Compound	Space group	System	Method	V/N [Å³/atom]	lab value
AsNaTe2	P4/mbm	-	PET-MAD-S 1.6 (machine-learned potential)	29.4	-
CoNiSi2	P4/mmm	-	PBE	11.0	-
CsCl-type AlRu	-	-	PBEsol	13.2	volume 13.39 Å³/atom (diffraction)
AgW4	I4/m	-	PET-OMAD-S (machine-learned potential)	16.0	-
CaO6PbTi2	P4/mmm	-	r2SCAN	11.8	-
Ta3W4	R3	-	PET-MAD-S 1.6 (machine-learned potential)	16.7	-
As6GaIn5	Pmm2	-	r2SCAN	27.5	-
InPbTe	R-3m	at 4.5 GPa	LDA	31.7	-
Mg4N4Re	P-43m	-1.5% equibiaxial strain in (001)	PBEsol	12.2	-
Ag2Ni3PdSn2	Pm	-	SevenNet-l3i5 (machine-learned potential)	15.6	-
ordered Ga0.75In0.25As	P3m1	-	r2SCAN	24.2	-
NaO3P	R-3c	-	PBE	8.3	NaO3P (P21/c): volume 13.00 Å³/atom (diffraction)
ordered Cd0.6Hg0.4Se	I-4m2	-	CHGNet 0.3.0+D3(BJ) (machine-learned potential)	29.2	-
ordered PbZr0.5Hf0.5O3	P4mm	-	MACE-MPA-0 (machine-learned potential)	14.9	-
PbGe5	C2/m	-1.5% uniaxial strain along [100]	PBEsol	25.5	-
Mn2Nb2ScTa	Imm2	at 5 gigapascals	revPBE	16.2	-
C2Ge2NbSi3	Amm2	at 2.5 gigapascals	PBEsol	15.3	-
nisbite (NiSb2)	-	+2.4% equibiaxial strain in (001)	MACE-MPA-0 (machine-learned potential)	22.0	unstrained NiSb2 (Pnnm): volume 20.95 Å³/atom (diffraction)
AlB2N2Sb	Cm	-	PBEsol	14.8	-
Al2InN3	I4/mmm	-	PET-OMat-S (machine-learned potential)	10.2	-
ordered Ba0.5Sr0.5ZrO3	P4/mmm	-4.5% equibiaxial strain in (001)	rigid-ion Morse (force field)	13.6	-
InLaO6Sc2	R32	-	PBEsol	12.7	-
BiPd	Cmc21	+1% equibiaxial strain in (001)	PET-OMAD-S (machine-learned potential)	21.0	unstrained BiPd (Cmc21): volume 20.90 Å³/atom (diffraction)
ordered Mg0.5Zn0.5Se	R-3m	at 1 gigapascals	SCAN	19.3	-